MAX-phase V2GaC (+2.4% uniaxial strain along [11-20]) was studied in PET-OMat-S (machine-learned potential), where its lowest optical phonon at the zone centre (negative if imaginary) equals 100.5 cm⁻¹.

tetragonal Mg2ZnO3 (I4/mmm) (+1.2% uniaxial strain along [110]) was studied in DFT-PBEsol, where its lowest optical phonon at the zone centre (negative if imaginary) equals 151.5 cm⁻¹, its mean lattice thermal conductivity at 300 K equals 17.42 W/(m K), its lattice thermal conductivity across the c axis at 300 K equals 19.79 W/(m K) and its mean lattice thermal conductivity at 300 K with a single isotope of each element equals 17.92 W/(m K).

triclinic Hg2AsI2 (P-1) (at 2 GPa) was studied in r2SCAN+D3(BJ), where its lowest optical phonon at the zone centre (negative if imaginary) equals 29.11 cm⁻¹.

tetragonal LaAsTe (P4/nmm) was studied in MACE-MPA-0 (machine-learned potential), where its lowest optical phonon at the zone centre (negative if imaginary) equals -180.8 cm⁻¹.

Within DFT-HSE06, cubic Cu7Co (Fm-3m) (on the lattice of Rh7Co) is found to have a lowest optical phonon at the zone centre (negative if imaginary) of 90.11 cm⁻¹.

wurtzite boron phosphide (P63mc) was studied in DFT (LDA), where its lowest optical phonon at the zone centre (negative if imaginary) equals 212.9 cm⁻¹, its mean electronic relative permittivity equals 9.153, its long-wavelength refractive index (mean over directions) equals 3.025 and its birefringence (extraordinary less ordinary index) equals 0.080. In experiments on BP (F-43m), the refractive index is 2.98 (single crystal, Brewster angle at 778 nm). In experiments on BP (zincblende, F-43m), the electronic permittivity is 8.6.

Within BEEF-vdW, Ra2YAsO6 (Fm-3m) is found to have a lowest optical phonon at the zone centre (negative if imaginary) of 98.95 cm⁻¹.

rhombohedral Pb3Sn2Se2Te3 (R3m) was studied in DFT-PBEsol, where its lowest optical phonon at the zone centre (negative if imaginary) equals 34.16 cm⁻¹.